Simulation summary

tetragonal YVCu2Si4 in P4mm by LAK => DOS within ~0.2 eV of EF 0.322 states/eV per atom
Ta4Nb3C7 in R-3m by PET-MAD-S 1.6 (machine-learned potential) (remark: without LO-TO splitting) => maximum zone-center phonon frequency (no LO-TO splitting) 608 cm-1
tetragonal TiVFe2 in P4/mmm, under uniaxial strain of +1.2% in the [001] direction by MACE-MPA-0 (machine-learned potential) => strain energy 1.103 meV per atom, uniaxial stress (tension positive) 2.350 GPa
TiMoIr4 in F-43m by GGA-PBEsol => density 16.40 g/cm^3, average nearest-neighbor distance ⟨dNN⟩ 2.683 Å, unit-cell edge length a 7.177 Å, mean distance between the iridium site and the 6 closest atoms 2.538 Å
NaFeNb2O6 in P4/mmm by GGA-PBEsol (remark: doubtful: it includes the strain energy of another functional's geometry) => formation enthalpy -2.03 eV/atom
Se in P3121, +1.5% uniaxial strain along [0001] by MACE-MPA-0+D3(BJ) (machine-learned potential) (remark: doubtful: it relaxed to a cell whose proportions differ from the given one's by over 8%) => average volume per atom 28.7 Å^3/atom; vs experimental value: unstrained Se (P3221): volume 27.10 Å³/atom (diffraction)
monoclinic Bi4AsTe4Cl in C2/m, (100) biaxial strain, ε = -1% by PET-MAD-S 1.6+D3(BJ) (machine-learned potential) => average volume per atom 32.3 Å^3/atom
CoF2 in P42/mnm, on the lattice of MnF2 by mBJ => calculated direct gap Eg,dir 6.187 eV
WMoC2 in Pmm2, +0.8% uniaxial strain along [010] by r²SCAN => unit-cell edge length a 2.829 Å, lattice parameter b 2.939 Å, lattice parameter c 5.037 Å, density 12.05 g/cm^3, average nearest-neighbor distance ⟨dNN⟩ 2.197 Å, minimum first-shell distance around W 2.189 Å
orthorhombic CuGaSeTe in I2_12_12_1 by GGA-PBEsol => VRH shear modulus G 28.04 GPa, Hill-averaged Young's modulus 73.17 GPa
rhombohedral Li2TaNbO6 in R-3, +1.12% shear deformation between [11-20] and [1-100] by HSE06@PBE (remark: doubtful: the k-points may have missed a band edge, or a crossing of bands) => calculated Eg 4.72 eV
tetragonal ZnO in P4_2/mnm by HSE06@PBE => calculated Eg 2.56 eV; vs experimental value: ZnO (P63mc): band gap 3.34 eV